Y2C3N6 [C2/m] (-2.4% biaxial strain in the (001) plane) was studied in DD-r²SCANH, where its computed E_gap equals 4.12 eV.
Within sX-LDA, Ti2WS2Se4 [P3m1] (remark: doubtful: so small a gap may close between the k-points) is found to have a computed E_gap of 0.08 eV.
Within N12, Cr6FeCoB4 [Amm2] is found to have a computed E_gap of 0.00 eV.
NbPt3 [Pm-3m] (on the lattice of NbIr3) was studied in optB88-vdW, where its computed E_gap equals 0.00 eV.
W3Ti2Si2C7 [R3m] (at 6 GPa) was studied in optB88-vdW, where its computed E_gap equals 0.00 eV.
Within HSE, Sr2CoH5 [I4mm] is found to have a computed E_gap of 0.87 eV.
Within SG4, Ti2Pd2AlSb [Ama2] (at 2.5 GPa) is found to have a computed E_gap of 0.61 eV.
Within r²SCAN0, Rb2SiH6 [Fm-3m] is found to have a computed E_gap of 4.15 eV.
Cu2HgSiSSe3 [Cm] was studied in PBEsol+U+SOC, where its computed E_gap equals 0.35 eV.
Within GGA-PBEsol, ordered PbAgBiSe1.5S1.5 [Pm] is found to have a computed E_gap of 0.72 eV.
Within PBE0+SOC, BaCaTi2O6 [Pmm2] (-2.4% biaxial strain in the (100) plane) is found to have a computed E_gap of 4.26 eV.
Within r²SCAN0, scheelite-type YVO4 [I41/a] (at 6 GPa) is found to have a computed E_gap of 5.57 eV. Measurements on YVO4 (I41/amd) at ambient pressure find a band gap of 3.5 eV.
TaNbPdTe6 [Cm] was studied in HSEsol, where its computed E_gap equals 0.00 eV.
Within WC, Hf3TaFe4 [P4/mmm] is found to have a computed E_gap of 0.00 eV.
Within evGW0@PBEsol, BaSrSnO4 [Cmcm] is found to have a computed E_gap of 4.77 eV.
Within PBEsol+D3(BJ), C36H30N4 [P-1] (at 2 GPa) is found to have a computed E_gap of 0.80 eV.
Within HSE, Hf2PdPtGe2 [Pmc21] (on the lattice of Nb2PdPtGe2) is found to have a computed E_gap of 0.00 eV.
MnZn2Al6 [P-62c] was studied in HSE, where its computed E_gap equals 0.00 eV.
rock-salt CaO [Fm-3m] was studied in GW (G₀W₀@HSE06), where its computed E_gap equals 6.63 eV. Experimentally, CaO (Fm-3m) has a band gap of 7.03 eV.
Sc2SeTe2 [R3m] (+1.2% biaxial strain in the (0001) plane) was studied in HSE, where its computed E_gap equals 1.18 eV.
LaCoPtSi2 [P4/nmm] was studied in HSE, where its computed E_gap equals 0.00 eV.
AsS [C2/c] (at 4.5 GPa) was studied in GW (G₀W₀@r²SCAN), where its computed E_gap equals 1.53 eV. Measurements on AsS (realgar, P21/c) at ambient pressure find a band gap of 2.5 eV.
ZrRhAgSn [F-43m] was studied in GGA-PBEsol, where its computed E_gap equals 0.00 eV.
Within DFT-LDA, RhFe7 [Fm-3m] (on the lattice of RhNi7) is found to have a computed E_gap of 0.00 eV.
ordered CsLaTe0.5Se1.5 [P3m1] (+3% biaxial strain in the (11-20) plane) was studied in PBE0, where its computed E_gap equals 2.91 eV.
Within HSE06+D3, thiourea (CH4N2S) [Pnma] (-1.2% uniaxial strain along [001]) is found to have a computed E_gap of 4.59 eV.
Within WC, β-CuCNS [R3m] is found to have a computed E_gap of 2.11 eV. Measurements on it find a band gap of 3.6 eV (beta, hexagonal (rhombohedral), powder, UV-visible absorption).
Within GGA-PBEsol, Cu3AgSn5 [I-4m2] is found to have a computed E_gap of 0.00 eV.
Within HSE, AgCNSe [Pnnm] (-1.2% biaxial strain in the (010) plane) is found to have a computed E_gap of 3.12 eV.
Within HSE, MgTiCl6 [P-3] is found to have a computed E_gap of 3.12 eV.
Within HISS, CO2-III [Cmce] (at 0.5 GPa) is found to have a computed E_gap of 9.38 eV.
Within GGA-PBEsol, ordered Cs0.5Rb0.5LaO2 [P-6m2] (-1% uniaxial strain along [1-100]) is found to have a computed E_gap of 2.98 eV.